Au3AgIn3Sb2 [I-4m2] by HSE → density of states N(E) averaged over approximately E$_{F}$ ± 0.2 eV 0.236 states/eV per atom
LaGaN$_{2}$ [No. 152], uniaxial strain ∥ [0001]: -1.2% by HSE → atomic volume 15.0 A^3/atom
PbVO$_{3}$ [No. 62], constrained to the CaVO$_{3}$ lattice by HSE (remark: doubtful) → density of states N(E) averaged over approximately E$_{F}$ ± 0.4 eV 0.277 states/eV per atom
RuPt$_{6}$Ni [No. 123], constrained to the RuIr$_{6}$Ni lattice by r²SCAN → computed energy gap 0.00 eV
NiPtCu$_{3}$ [No. 44] by EAM (force field) → bulk elastic modulus 157 GPa
C$_{12}$H$_{14}$Ru [No. 19] by r2SCAN+D3(BJ) → atomic volume 8.4 A^3/atom [experiment: volume = 8.68 Å³/atom (100 K, diffraction)]
La2Rh4CuBi3 [P-4m2] by GGA-PBEsol → density of states N(E) averaged over approximately E$_{F}$ ± 0.2 eV 0.577 states/eV per atom, G$_{VRH}$ 22.09 GPa, VRH-averaged elastic modulus E 62.30 GPa, single-crystal elastic constant C11 145.8 GPa, single-crystal elastic constant C12 81.99 GPa, single-crystal elastic constant C13 114.0 GPa
1T-niobium ditelluride, uniaxial strain ∥ [11-20]: -1.6% by rVV10 → atomic volume 27.9 A^3/atom [experiment: unstrained NbTe2 (C2/m): volume = 26.20 Å³/atom (diffraction)]
L12 Pd$_{3}$Sn [No. 221], -2% biaxial strain parallel to (001) by GGA-PBEsol → atomic volume 15.4 A^3/atom [experiment: unstrained Pd3Sn (Pm-3m): volume = 15.61 Å³/atom (diffraction)]
RuCrSb$_{2}$ [No. 26] by r²SCAN → computed energy gap 0.00 eV
CoNi6Sb [P4/mmm] by GGA-PBEsol → E$_{f}$ -0.06 eV atom⁻¹
RhCuSn3 [I4mm] by r²SCAN → E$_{f}$ 0.01 eV atom⁻¹
SrMg$_{2}$P$_{2}$O$_{8}$ [No. 148] by AM05 → conduction-band effective mass 0.44 m_e
Sc$_{3}$Ti$_{2}$N$_{4}$ [No. 166] by N12 → E$_{f}$ -1.53 eV atom⁻¹
LiNbIrAl [P42/mmc] by r²SCAN → atomic volume 14.7 A^3/atom
Al2SeSCl2 [Pm], +2.4% uniaxial strain along [010], other dimensions held by r2SCAN+D3(BJ) → conduction-band effective mass 0.40 m_e
BaSrGeAs2 [P21], +1.5% biaxial strain in the (001) plane by r2SCAN0 → computed energy gap 1.65 eV
PbLa3Te4 [Cmmm] by AM05 (remark: doubtful: it includes the strain energy of another functional's geometry) → E$_{f}$ -1.20 eV atom⁻¹
beta-W-type Nb$_{3}$In, uniaxial strain ∥ [110]: +1.5% by r²SCAN → atomic volume 18.7 A^3/atom [experiment: unstrained Nb3In (Pm-3n): volume = 18.64 Å³/atom (diffraction)]
ordered W$_{0.5}$Mo$_{0.5}$Se$_{2}$ [No. 187], P-6m2 site ordering, fraction of unlike pairs = 50% by rev-vdW-DF2 → E$_{f}$ -0.62 eV atom⁻¹
ordered Zn$_{0.5}$Cd$_{0.5}$H$_{2}$F$_{4}$ [No. 22] by SevenNet-0+D3(BJ) (machine-learned potential) → bulk elastic modulus 72 GPa
Fe$_{5}$MnSi$_{2}$ [No. 115] by GGA-PBEsol → E$_{f}$ -0.37 eV atom⁻¹
MgNiGaO4 [Imma] by HSE → magnetization M 0.14 μB per atom
CBr$_{2}$Se$_{4}$ [No. 33], at 1 GPa by r2SCAN+D3(BJ) (remark: without LO-TO splitting) → ω$_{max}$(Γ) 902 cm-1
Co4Ag3 [R-3m], -0.75% uniaxial strain along [11-20] by PET-OMat-S (machine-learned potential) → atomic volume 13.9 A^3/atom
Mg$_{2}$CuInSe$_{4}$ [No. 1], Cm site ordering, fraction of unlike pairs = 54% by r²SCAN → atomic volume 25.4 A^3/atom
InSbSeTe2 [R-3m], R-3m order with 0% unlike pairs by vdW-DF2 (remark: doubtful) → density of states N(E) averaged over approximately E$_{F}$ ± 0.4 eV 0.365 states/eV per atom
MgHfNi4 [F-43m], -2.4% biaxial strain in the (001) plane by optB86b-vdW → atomic volume 12.8 A^3/atom
WV$_{3}$S$_{4}$Te$_{4}$ [No. 187] by r2SCAN+D3(BJ) → magnetization M 0.27 μB per atom
TiPtSi [No. 189] by r²SCAN → atomic volume 14.8 A^3/atom
Be$_{3}$HgTe$_{4}$ [No. 215] by SevenNet-0 (machine-learned potential) → bulk elastic modulus 51 GPa
S [P21/c], at 8 GPa by r2SCAN+D3(BJ) → atomic volume 18.6 A^3/atom [experiment: S (P21/c) at ambient pressure: volume = 24.41 Å³/atom (diffraction)]